Calculated properties

- CoTiO3 (R-3): HSEsol static dielectric constant ε0 19.5 [expt.: static permittivity = 18.96 (powder, 0 K, capacitance at 1 kHz)]
- ordered scheelite-type bismuth iron molybdate: r2SCAN+rVV10, with HSE06's ε∞ static dielectric constant ε0 24.8
- hexagonal gallium(III) nitride: DFT-HSE06 static dielectric constant ε0 9.6 [expt.: static permittivity = 9 (wurtzite)]
- dysprosium gallium garnet (DGG): DFT-PBEsol static dielectric constant ε0 13.3 [expt.: static permittivity = 12.36 (two-terminal capacitance at 1 MHz)]
- chalcocyanite (copper(II) sulfate): r2SCAN+D4, with HSE06's ε∞ static dielectric constant ε0 7.1 [expt.: static permittivity = 10.3 (293 K, anhydrous)]
- alpha-tin monoselenide (Pnma): revPBE static dielectric constant ε0 27.0 [expt.: static permittivity = 45 (orthorhombic, distorted NaCl)]
- β-potassium chromate(VI): DFT (LDA) static dielectric constant ε0 7.2 [expt.: static permittivity = 7.3 (298 K, at 60 MHz)]
- boron nitride (BN) (F-43m): HSEsol static dielectric constant ε0 6.6 [expt.: static permittivity = 7.1 (300 K, infrared reflectivity)]
- neodymium aluminate perovskite (R-3c): HSE06+D3 static dielectric constant ε0 21.2 [expt.: static permittivity = 22.5 (rhombohedral, microwave frequencies)]
- boron carbide (B₄C) (Cm): DFT-r2SCAN static dielectric constant ε0 7.8 [expt.: B4C (rhombohedral, R-3m): static permittivity = 10]
- monoclinic GaTe (C2/m): BLYP (remark: it relaxed far from the starting structure) static dielectric constant ε0 6.8 [expt.: static permittivity = 9.66 (monoclinic, in the basal plane)]
- Li2SO4·H2O (P21): PBE0 static dielectric constant ε0 5.0 [expt.: static permittivity = 5.6 (298 K, component 11)]
- t-selenium: r2SCAN+D3 static dielectric constant ε0 11.2 [expt.: static permittivity = 8.5 (hexagonal (grey, metallic), at 3.3 cm wavelength)]
- CdCl2-type cobalt(II) chloride (R-3m): B3LYP (remark: it relaxed far from the starting structure) static dielectric constant ε0 4.3
- orthorhombic bismuth(III) sulfide: r2SCAN0 static dielectric constant ε0 61.7 [expt.: static permittivity = 100 (single crystal)]
- langasite-type STGS: revPBE+D3 static dielectric constant ε0 15.7 [expt.: static permittivity = 11.8 (langasite type, single crystal, along a, 298 K)]
- monoclinic double perovskite strontium yttrium niobate: DFT-PBEsol static dielectric constant ε0 32.6 [expt.: static permittivity = 32 (ceramic, microwave frequency)]
- chalcopyrite zinc silicon phosphide: BLYP static dielectric constant ε0 12.7 [expt.: static permittivity = 11.2]
- gadolinium calcium oxyborate (Ca₄GdO(BO₃)₃) (Cm): DFT-PBEsol (remark: on the crystal relaxed again in that) static dielectric constant ε0 11.4 [expt.: static permittivity = 10.5 (along a, free permittivity ε11)]
- rutile TiO2 (P42/mnm): r2SCAN0 static dielectric constant ε0 195.0 [expt.: static permittivity = 96 (rutile)]
- SrGa2S4 (Fddd): r2SCAN+D4 static dielectric constant ε0 8.6 [expt.: static permittivity = 14 (orthorhombic)]
- diamond cubic silicon: BLYP static dielectric constant ε0 12.6 [expt.: static permittivity = 11.7 (cubic, 298 K)]
- magnesite (magnesium carbonate): PBE+D3 static dielectric constant ε0 7.0 [expt.: static permittivity = 8.1 (291 K, at 200 kHz)]
- rock-salt RbBr (Fm-3m): DFT-HSE06 static dielectric constant ε0 5.3 [expt.: static permittivity = 5 (rock salt)]
- chalcopyrite CdGeP2 (I-42d): r2SCANh static dielectric constant ε0 12.3 [expt.: static permittivity = 12.02 (chalcopyrite)]